Au$_{5}$Sc [P$\bar{6}$2m, No. 189] by WC → density of states within about 0.2 eV of the Fermi level 0.500 states/eV per atom
HfVO4 [C2/m] by HSE06 → largest spin moment on one atom 0.793 μB
Pd$_{3}$Sc$_{2}$Mg [P$\bar{3}$m1, No. 164], (10$\bar{1}$0) slab, 11.9-Å-thick slab by MACE-MPA-0 (machine-learned potential) → surface energy 1.2 J/m²
tavorite-type LiPVO$_{4}$F by r²SCAN → calculated gap between filled and empty levels 0.676 eV
L12 InNi$_{3}$, Zr substitutional on Ni, 1 of 24 replaced by BEEF-vdW → density of states within about 0.4 eV of the Fermi level 1.100 states/eV per atom, spin polarisation near the Fermi level -4.13 %, net spin moment of the cell 0.682 μB, largest spin moment on one atom 0.110 μB
LaSe$_{2}$ [Pma2, No. 28] by HSE06 → calculated widest gap near the Fermi level 0.675 eV, calculated gap between filled and empty levels 0.675 eV; vs experimental value: LaSe2 (P21/c): band gap = 1.06 eV (film, optical transmission)
CuSrGe [P4/nmm, No. 129], neutral Sr-on-Cu antisite defect, supercell of 24 atoms by r²SCAN → density of states within about 0.4 eV of the Fermi level 0.537 states/eV per atom
Sr2Bi2O5 [P21/m], Zr substituting for Bi (site 1 of 2), 1 in 8 by LDA (remark: doubtful) → net spin moment of the cell 0.226 μB, largest spin moment on one atom 0.022 μB
Hf3AlN2 [P63/mmc], neutral Hf-on-Al antisite, 48-atom cell, from the pure elements by r²SCAN → formation energy 0.5 eV
Al$_{2}$Ni$_{2}$Co, slab cut parallel to the (001) plane, approximately 7 Å thick, indexed in the ordered unit cell, with Ag on the outermost Ni sites by TASK → magnetic moment 0.1 μB per atom
MnFe [P-3m1], (10-10) surface, 4.2 Å film by r²SCAN → density of states within about 0.2 eV of the Fermi level 1.323 states/eV per atom, spin polarisation near the Fermi level -6.44 %, largest spin moment on one atom 3.160 μB
BaSr$_{2}$BN$_{3}$ [P4/mmm, No. 123] by HSE06 → median energy of the optical transitions 6.604 eV
VMoC$_{2}$, slab cut parallel to the (10$\bar{1}$0) plane, ca. 10 Å thick, outermost carbon exchanged for boron by HSE06 → density of states within about 0.2 eV of the Fermi level 0.401 states/eV per atom
CsH$_{4}$AlO$_{2}$F$_{4}$ [C2/c, No. 15], neutral missing H atom (site 2 of 2), supercell of 24 atoms by r2SCAN+D3(BJ)-ATM (remark: doubtful: differences from other cells or methods may come from unequal k-meshes, smearings or other settings) → largest spin moment on one atom 0.417 μB
Al₂BiSbO₈ [Cmmm] by r²SCAN → electron effective mass 0.24 electron masses
In$_{3}$PAs$_{2}$ [P2$_{1}$, No. 4], neutral missing As atom (site 2 of 2), supercell of 24 atoms by DD-RSH-CAM (remark: doubtful) → net spin moment of the cell 0.000 μB, largest spin moment on one atom 0.000 μB
Ga$_{2}$InPd$_{8}$ [Immm, No. 71], (001) slab, 6.1-Å-thick slab by HSE06 → work function 4.9 eV
NiRh$_{2}$YSi$_{2}$ [Imma, No. 74], Pt substitutional on Ni, 1 of 6 replaced by HSE06 → density of states within about 0.4 eV of the Fermi level 0.261 states/eV per atom
AgSO4 [P-1], neutral O vacancy (site 4 of 4), 36-atom cell, from the pure elements by r²SCAN → formation energy 1.8 eV
Pb$_{3}$Ba [R$\bar{3}$m, No. 166], (0001) slab, 14.3-Å-thick slab by PBEsol → surface energy 0.4 J/m²
Hg$_{2}$Cd$_{4}$S$_{5}$Se [P3m1, No. 156], Bi substitutional on Hg (next to 1 S and 3 Se), 1 of 6 replaced by PBEsol (remark: doubtful: the moment doesn't fit the electron count, so bands are partly filled on this k-mesh) → net spin moment of the cell 0.519 μB, largest spin moment on one atom 0.026 μB
AlCuZr [P$\bar{6}$m2, No. 187], neutral B at an interstitial site, 36-atom cell, μ$_{i}$ = μ$_{i}$(pure element) by HSE06 (remark: doubtful: it includes the strain energy of another functional's geometry) → formation energy 0.3 eV
Cu$_{4}$FeSeS$_{3}$ [Cm, No. 8] by HSE06 → magnetic moment 0.4 μB per atom
B20 MnSi, (001) slab, 8.9-Å-thick slab by r²SCAN → density of states within about 0.2 eV of the Fermi level 0.566 states/eV per atom, spin polarisation near the Fermi level 9.37 %, largest spin moment on one atom 3.208 μB